tetragonal HgBa₂Ca₂Pd₃O₈ [No. 123] by LAK (remark: doubtful) => density of states N(E) averaged over approximately EF ± 0.4 eV 0.173 states/eV per atom
rhombohedral Sr₂N [No. 166], +1% uniaxial strain along [0001], other dimensions held by PBEsol => average nearest-neighbour interatomic distance 2.584 Å, shortest N nearest-neighbour distance 2.584 Å, distance from N to its farthest first-shell neighbor 2.584 Å
monoclinic ZrTi₂FeNi₂ [No. 11] by PBEsol => a-axis lattice constant 2.995 Å, b-axis length 4.102 Å, lattice parameter c 13.67 Å, density ρ 7.142 g cm⁻³, average nearest-neighbour interatomic distance 2.488 Å, interaxial angle β in the conventional cell 94.02 deg
rhombohedral BiScO₃ [No. 161] by PBE => average volume per atom 14.1 A^3/atom; vs experimental value: BiScO3 (C2): volume = 13.73 Å³/atom (diffraction)
hexagonal Na₂LiSbO₄ [No. 187], -0.5% biaxial strain in the (0001) plane by PBEsol => strain energy per atom 0.472 meV/atom, avg. in-plane stress (+ = tension) -0.963 GPa
HfZrO4 [Cmmm] by vdW-DF-cx (remark: doubtful: it includes the strain energy of another functional's geometry) => ΔHf -3.63 eV atom⁻¹
GeSb₂Se₂Te₂, sheet, -1.5% biaxial strain in its plane by TPSS (remark: doubtful) => electron affinity 5.08 eV
hexagonal Li₂ZrMoO₄ [No. 187], -3% biaxial strain in the (0001) plane by PBEsol => density of states N(E) averaged over approximately EF ± 0.2 eV 0.559 states/eV per atom, strain energy per atom 20.04 meV/atom